Simulation summary

NiSi (Pmmn, orthorhombic) by PET-MAD-S 1.6 (machine-learned potential) -> volume per atom 11.3 A^3/atom [lab value: NiSi (Pnma): volume = 12.10 Å³/atom (diffraction)]
ordered In₀.₄Al₀.₆P₀.₂As₀.₈ (Imm2, orthorhombic) by MACE-MPA-0 (machine-learned potential) -> volume per atom 25.1 A^3/atom
C₅HfMoSi₃ (P3m1, trigonal) by r²SCAN -> volume per atom 11.9 A^3/atom
IrRhZnAl (P42/mmc) by r²SCAN -> volume per atom 13.3 A^3/atom
Al₅CoPt₄ (P4/mmm, tetragonal) by r²SCAN -> volume per atom 13.9 A^3/atom
Ti2Ta5 (I4/mmm), -2.4% biaxial strain in the (100) plane by EAM (force field) -> volume per atom 17.6 A^3/atom
Au₂PdZn₅ (I4/mmm, tetragonal), at a pressure of 12 GPa by r²SCAN -> volume per atom 13.8 A^3/atom
Bi₃O₉RuTi₂ (P-3m1, trigonal) by SevenNet-l3i5 (machine-learned potential) -> volume per atom 12.5 A^3/atom
CsF₆RuTl (F-43m, cubic) by GGA-PBEsol -> volume per atom 18.6 A^3/atom
Ca₂HfIr₄Nb₃ (C222, orthorhombic), at a pressure of 2 GPa by PET-OMat-S (machine-learned potential) -> volume per atom 21.0 A^3/atom
FeMgO₆Y₂ (C2/m, monoclinic), at a pressure of 6 GPa by GGA-PBEsol -> volume per atom 10.3 A^3/atom
Co₄Ga (I4/m, tetragonal), antiferromagnetic order between adjacent (001) planes by r²SCAN (remark: doubtful: it relaxed to a cell whose proportions differ from the given one's by over 8%) -> volume per atom 11.5 A^3/atom